DFT results

rhombohedral AuInLi6S4 in R-3, No. 148; PBEsol; volume 18.0 Å³/atom
Ga5AlP3As3 in Pmm2, +1% uniaxial strain along [001]; PBEsol; volume 21.5 Å³/atom
monoclinic Li2Na3Cl5 in C2/m, No. 12; PET-OMat-S (machine-learned potential); volume 20.7 Å³/atom
cubic Al2Cd6Fe2V3 in I-43m, No. 217; PBE; volume 17.6 Å³/atom
ZrTi5N6 in C2/m, -1.2% uniaxial strain along [100]; GFN1-xTB (tight binding); volume 9.2 Å³/atom
tetragonal IrLaGe3 in I4mm, No. 107; PBEsol; volume 20.2 Å³/atom
CrB-type CaSi, pressure: 8 GPa; PBE; volume 21.1 Å³/atom; vs observed: CaSi (Cmcm) at ambient pressure: volume = 24.22 Å³/atom (diffraction)
monoclinic W4Ge3Si5 in Cm, No. 8; PET-MAD-S 1.6 (machine-learned potential); volume 14.0 Å³/atom
Ta6PbSn in Pm-3; PET-OMAD-S (machine-learned potential); volume 18.4 Å³/atom
trigonal AlBaSiH in P3m1, No. 156, (0001) in-plane biaxial strain of -1.6%; PBEsol; volume 19.9 Å³/atom
rhombohedral Cr2O3 in R-3c, No. 167, (0001) in-plane biaxial strain of -2%; rigid-ion Morse (force field); volume 9.6 Å³/atom; vs observed: unstrained Cr2O3 (R-3c): volume = 9.65 Å³/atom (diffraction)
Ga3AlB2N6 in Cm; LDA; volume 12.5 Å³/atom
orthorhombic Li2HOCl in Pnma, No. 62; MACE-MPA-0 (machine-learned potential); volume 15.2 Å³/atom
trigonal Ge3C in P3m1, No. 156; optB88-vdW; volume 19.7 Å³/atom
cubic Cr3Si in Pm-3n, No. 223, (111) in-plane biaxial strain of -1.2%; PBE; volume 11.3 Å³/atom; vs observed: unstrained Cr3Si (Pm-3n): volume = 11.81 Å³/atom (diffraction)
trigonal TiZrHfN3 in P3m1, No. 156, -0.5% uniaxial strain parallel to [0001]; SevenNet-l3i5 (machine-learned potential); volume 11.2 Å³/atom